r2SCAN+SOC run on hexagonal Zr₂S [P6₃/mmc], uniaxially strained by +1.5% along [0001] finished: atomic volume = 20.6 Å3/atom
LDA run on Ti3Pt [Pm-3n] finished: atomic volume = 15.0 Å3/atom [lab value: volume = 15.91 Å³/atom (diffraction)]
PBEsol run on cubic Zr₃GaC [Pm-3m] finished: atomic volume = 17.8 Å3/atom
HISS run on tetragonal SnGeAs₂ [I-42d] (remark: doubtful: it relaxed to a cell whose proportions differ from the given one's by over 8%) finished: atomic volume = 25.1 Å3/atom